Simulation summary

Crystal  Space group  System  observed  Method  Remark  Result
Ruddlesden-Popper Ba2ZrO4  I4/mmm  -4.5% biaxial strain in the (001) plane  -  HSE  -  calculated minimum direct energy gap 4.888 eV; strain energy 59.18 meV/atom; average of the two in-plane principal stresses (tension taken as positive) -13.82 GPa
hafnium triselenide (HfSe3)  P21/m, #11  -0.75% [010] uniaxial strain  -  OFR2  -  calculated minimum direct energy gap 0.626 eV
MoAl2Ba3O9  P-3m1, #164  2 GPa  -  mTASK  -  calculated minimum direct energy gap 2.652 eV
Ti2Sn2PtS10  P-3m1  -  -  HSE  -  calculated minimum direct energy gap 1.171 eV; harmonic mean of the directional hole effective masses 2.132 m₀
sodium metaborate (NaBO2)  Cmc21, #36  -1.5% [010] uniaxial strain  -  r²SCAN  -  calculated minimum direct energy gap 4.728 eV
stannite ZnCu2SiTe4  -  -  band gap 1.47 eV (tetragonal)  HSE  -  calculated minimum direct energy gap 1.171 eV
GaSc3N4  R-3m  -  -  EV93  -  calculated minimum direct energy gap 1.739 eV
ZnPb4S5  I4, #79  fixed Pb4CdS5 cell  -  HSE  -  calculated minimum direct energy gap 1.871 eV
α-germanium telluride  R3m, #160  -1.6% isotropic strain within the (10-10) plane  -  r²SCAN0  -  calculated minimum direct energy gap 1.538 eV
AuCaRbS2  Cmme, #67  -  -  vdW-DF-C09  doubtful: it relaxed to a cell whose proportions differ from the given one's by over 8%  calculated minimum direct energy gap 2.309 eV
LaAuO2  R-3m, #166  -  -  HSE  -  calculated minimum direct energy gap 3.842 eV
MgZnO2  P-4m2  -  MgZnO2 (alloy, P63mc): band gap 4.5 eV (film)  HSE  -  calculated minimum direct energy gap 3.696 eV
Zn2SrP2  I4/mmm, #139  -  Zn2SrP2 (P-3m1): smallest direct gap 1.89 eV (powder, diffuse reflectance)  HSE03  -  calculated minimum direct energy gap 1.193 eV
boron sulfide (B2S3)  Cmc21, #36  -  -  r²SCANh  -  calculated minimum direct energy gap 3.075 eV
Ga2Na2O2SSe  Pm, #6  +2% biaxial (001) strain at constant perpendicular cell length  -  evGW0@r²SCAN  -  calculated minimum direct energy gap 4.507 eV
InAl3P3Bi  P3m1, #156  -  -  HSEsol  -  calculated minimum direct energy gap 0.332 eV
Au2CdGeSeSTe2  Cm  -  -  BLYP  doubtful: the gap is so narrow that the bands may be crossed or inverted  calculated minimum direct energy gap 0.027 eV
tetragonal germanium dioxide  -  +0.8% [110] uniaxial strain  unstrained GeO2 (rutile, P42/mnm): band gap 4.68 eV (10 K, optical absorption)  PBEsol+D3(BJ)  -  calculated minimum direct energy gap 1.396 eV
InLiNa2Br2Cl4  P1, #1  +1.6% [100] uniaxial strain  -  HSE  -  calculated minimum direct energy gap 4.638 eV
indium phosphate (InPO4)  C2221, #20  -  -  HSE12s  -  calculated minimum direct energy gap 5.551 eV
SnSr4Se5  R-3m, #166  -  -  PBEsol0  -  calculated minimum direct energy gap 2.705 eV; G_VRH 30.22 GPa; VRH-averaged elastic modulus E 75.23 GPa; stiffness matrix element C11 86.32 GPa; stiffness matrix element C12 24.95 GPa; stiffness matrix element C13 35.17 GPa
ordered Mg0.5Cd0.5S0.5Te0.5  P3m1, #156  +1% [0001] uniaxial strain  -  HSEsol  -  calculated minimum direct energy gap 1.431 eV; strain energy 0.475 meV/atom; uniaxial stress σ (positive in tension) 0.616 GPa
InGa4P2As3  R3m  +2.4% biaxial strain in the (0001) plane  -  AM05  -  calculated minimum direct energy gap 0.377 eV
ordered ZnSe0.25Te0.75  I-42m, #121  -  -  HISS+SOC  -  calculated minimum direct energy gap 2.246 eV; harmonic mean of the directional hole effective masses 0.230 m₀
BiBa2Li2As  P-6m2, #187  -  -  B1WC  -  calculated minimum direct energy gap 1.302 eV
GaCsC2S6  R-3, #148  -  -  GGA-PBEsol  -  calculated minimum direct energy gap 0.942 eV
BiSr2SbO6  R-3, #148  4 GPa  -  EV93  -  calculated minimum direct energy gap 3.282 eV
ordered Ga0.5Al0.5Sb  P3m1, #156  -1% [0001] uniaxial strain  -  WC  -  calculated minimum direct energy gap 0.148 eV
SbInO3  R3c, #161  -  -  HSE12s  doubtful  calculated minimum direct energy gap 4.877 eV
mercuric fluoride (HgF2)  P3m1, #156  -  -  HSE  -  calculated minimum direct energy gap 2.389 eV
MgAgAs-type PtTiGe  -  +0.8% isotropic strain within the (001) plane  -  GGA-PBEsol  -  calculated minimum direct energy gap 1.767 eV
rock-salt sodium fluoride  -  -3% isotropic strain within the (111) plane  unstrained NaF (Fm-3m): band gap 11.5 eV  HSEsol  -  calculated minimum direct energy gap 8.710 eV